First-principles data

crystal, symmetry, theory, calculated electronic band gap [eV], experiment
4H-SiC, P6₃mc, AK13, 3.1, "band gap 3.27 eV (4-layer polytype, optical)"
orthorhombic Ag₅Au, Pmmm, r2SCAN meta-GGA, 0.0, -